At the DFT (PBEsol) level, Hf₂TiSe₄Te₂ [P3m1, No. 156] shows a computed band gap of 0.00 eV.
According to r2SCAN meta-GGA, Zr₂NiSi₂ [P4/mbm, No. 127] has a density of 6.148 g/cm³, a mean distance to the nearest neighbour of 2.508 Å, a lattice constant a of 6.243 Å, a lattice constant c of 4.121 Å and a mean distance from the Ni site to its 4 nearest neighbours of 2.430 Å.
According to r2SCAN meta-GGA, ferroelectric LiNbO₃ [R3c, No. 161] (external pressure of 3 GPa) has a mean lattice thermal conductivity at 300 K of 5.911 W/(m K), a lattice thermal conductivity across the c axis at 300 K of 5.374 W/(m K), a lattice thermal conductivity along the c axis at 300 K of 6.985 W/(m K) and a mean lattice thermal conductivity at 300 K with a single isotope of each element of 5.927 W/(m K). Experiment gives LiNbO3 (R3c) at ambient pressure a thermal conductivity of 4.18 W/(m K), a thermal conductivity of 4.5 W/(m K) (single crystal, in the basal plane, 300 K) and a thermal conductivity of 4.4 W/(m K) (single crystal, along c, 300 K).
At the PET-OMAD-S (machine-learned potential) level, Mg₅CdSe₆ [P31m, No. 157] shows a mean lattice thermal conductivity at 300 K of 5.187 W/(m K), a lattice thermal conductivity across the c axis at 300 K of 4.809 W/(m K), a lattice thermal conductivity along the c axis at 300 K of 5.944 W/(m K) and a mean lattice thermal conductivity at 300 K with a single isotope of each element of 5.354 W/(m K).
At the PET-OMAD-S (machine-learned potential) level, Nb₂PtAl₃ [Cmmm, No. 65] (under biaxial strain of +1% in the (001) plane) shows a volume of 15.8 Å³ per atom.
At the HSE06 hybrid DFT level, ScRuCo2C [P4/mmm] shows a density of states within about 0.4 eV of the Fermi level of 0.295 states/eV per atom, a spin polarisation near the Fermi level of 25.86 % and a largest spin moment on one atom of 1.708 μB.
At the PET-OMAD-S+D3(BJ) (machine-learned potential) level, BaSr₂CaSe₄ [P2/m, No. 10] shows a lowest optical phonon at the zone centre (negative if imaginary) of 60.76 cm⁻¹.
According to DFT (PBEsol), FeAu₃ [Pmmn, No. 59] has a magnetic moment of 0.81 μB per atom. In experiments on FeAu3 (alloy, Fm-3m), the saturation moment per atom is 0.725 μB.
According to r²SCAN+rVV10, CaMnBr5Cl [P1] has a density of 3.775 g/cm³, a mean distance to the nearest neighbour of 2.446 Å, a lattice constant a of 6.340 Å, a lattice constant b of 6.704 Å, a lattice constant c of 6.763 Å and a mean distance from Cl to its nearest neighbour of 2.293 Å.
According to r²SCAN+D3(BJ), Mg₃CdO₄ [Pmmm, No. 47] (ε_[100] = -0.75%, uniaxial) has a volume of 10.2 Å³ per atom.
At the CAM-B3LYP level, LaFeF₆ [Fm3̄m, No. 225] (under biaxial strain of -0.8% in the (110) plane) shows a volume of 19.3 Å³ per atom.
At the r2SCAN meta-GGA level, Zr₃C₂N [P3̄m1, No. 164] shows a volume of 12.8 Å³ per atom.